DFT results

[HSE12] LaYCd6 [#123]: computed band gap = 0.00 eV
[HSE06] Rh2Pt [#139], V_Rh^{0}, 27-atom host supercell: density of states within about 0.4 eV of the Fermi level = 0.943 states/eV per atom
[r2SCAN+D3(BJ)] TiVSn2S8 [P2/m]: mean spacing of the layers = 5.712 Å
[r2SCAN] Ag3Cu2 [P4/nmm], (101) surface, 8.4 Å film: computed band gap = 0.00 eV
[PBEsol] In4GaAs4Sb [I-4m2]: formation energy = -0.16 eV/atom
[MACE-MPA-0 (machine-learned potential)] BaSbAsO6 [#149]: bulk modulus = 92 GPa
[PET-MAD-S 1.6 (machine-learned potential)] RbTl3Ta2S2Br10 [Pmm2]: volume = 31.3 Å³/atom
[r2SCAN] Sr2Ag3ZnAl4 [C222], Cd substituting for Ag (4-fold site), 1 in 9: substitution energy = 0.06 eV
[r2SCAN+SOC] BaMgAuAg [R3m]: density of states within about 0.2 eV of the Fermi level = 0.493 states/eV per atom, mean Fermi velocity = 5.953 10⁵ m/s
[HSE06] AgZn4In [F-43m], neutral In vacancy, 24-atom cell, from the pure elements (remark: doubtful: it includes the strain energy of another functional's geometry): formation energy = -0.10 eV
[SevenNet-0 (machine-learned potential)] IrRh2CoAl4(11-20) surface [#166], 6.2 Å thick layer: surface energy = 1.99 J/m2
[r2SCAN+SOC] La2Rh3AuSb4 [P-4m2], neutral Au-on-Sb antisite (site 3 of 3), 30-atom cell: density of states within about 0.4 eV of the Fermi level = 0.493 states/eV per atom
[LDA] ordered Sc3Hf0.5Zr0.5 [#25] (remark: doubtful: it includes the strain energy of another functional's geometry): energy of mixing from Sc3Zr and Sc3Hf in the Pmmn structure = 0.423 meV/atom
[HSE06] tetragonal SrTiO3 [I4/mcm]: computed band gap = 3.37 eV; vs measured: band gap = 3.25 eV (perovskite, single crystal, 8 K, time-gated photoluminescence)
[LDA] MgBeSn2As4 [I-4], Ag substituting for Mg, 1 in 4: computed gap between filled and empty levels = 0.000 eV
[HSE06] Cr2Ru [#227]: density of states within about 0.4 eV of the Fermi level = 0.631 states/eV per atom
[r2SCAN] LaFeAl4 [#51]: density of states within about 0.4 eV of the Fermi level = 0.563 states/eV per atom
[HSE06] cerium gallate (CeGaO3) [#62], (001) facet, 5.4 Å thick layer: net magnetic moment = 0.20 μB/atom
[HSE06+D3] ordered MoS0.5Se0.5Te [#8], two-dimensional crystal, 1 layer thick (remark: doubtful): ionization energy = 5.50 eV
[HSE06] ordered Hg0.25Zn0.75S0.625Se0.375 [#160]: computed widest gap near the Fermi level = 0.807 eV, computed gap between filled and empty levels = 0.807 eV
[HSE06] 4H hexagonal silver(11-20) surface, 4.3 Å thick layer (remark: doubtful): density of states within about 0.2 eV of the Fermi level = 0.388 states/eV per atom
[PBEsol] MgPt2Ga [#194], Mg_Ga^{0}, 32-atom host supercell: density of states within about 0.4 eV of the Fermi level = 0.397 states/eV per atom
[r2SCAN+SOC] TiPt3Ag2 [P2/m]: density of states within about 0.4 eV of the Fermi level = 0.428 states/eV per atom
[HSE06] Ba2PrSbO6 [#148]: largest spin moment on one atom = 1.883 μB
[r2SCAN+D3(BJ)-ATM] Ba3RuCu2O9 [#164], H_i^{0}, 30-atom host supercell (remark: doubtful): density of states within about 0.4 eV of the Fermi level = 0.343 states/eV per atom, spin polarisation near the Fermi level = 59.43 %, net spin moment of the cell = 4.639 μB, largest spin moment on one atom = 1.188 μB
[r2SCAN] Cu3SbTe3S [#8]: density of states within about 0.4 eV of the Fermi level = 0.372 states/eV per atom, energy of mixing from Cu3SbS4 and Cu3SbTe4 in the I-42m structure = 19.33 meV/atom
[HSE06] PdNiGe [#129], Si_Ge, 1/8 substitution: density of states within about 0.4 eV of the Fermi level = 0.141 states/eV per atom
[LDA] naquite (iron monosilicide), Ag_Fe, 1/32 substitution (remark: doubtful: the moment doesn't fit the electron count, so bands are partly filled on this k-mesh): net spin moment of the cell = 4.174 μB, largest spin moment on one atom = 0.293 μB
[HSE06] Ta2NbWRu2 [Cmmm], (100) surface, 8.9 Å film: density of states within about 0.2 eV of the Fermi level = 0.581 states/eV per atom
[PET-OMAD-S (machine-learned potential)] Hf2TaGe6(001) surface [#21], 20.7 Å thick layer: surface energy = 1.61 J/m2
[r2SCAN] Sc3Sb2S(11-20) surface [#164], 7.8 Å thick layer: surface energy = 0.98 J/m2
[HSE06] Ga3N2P(010) surface [#36], 8.8 Å thick layer: electron affinity = 3.44 eV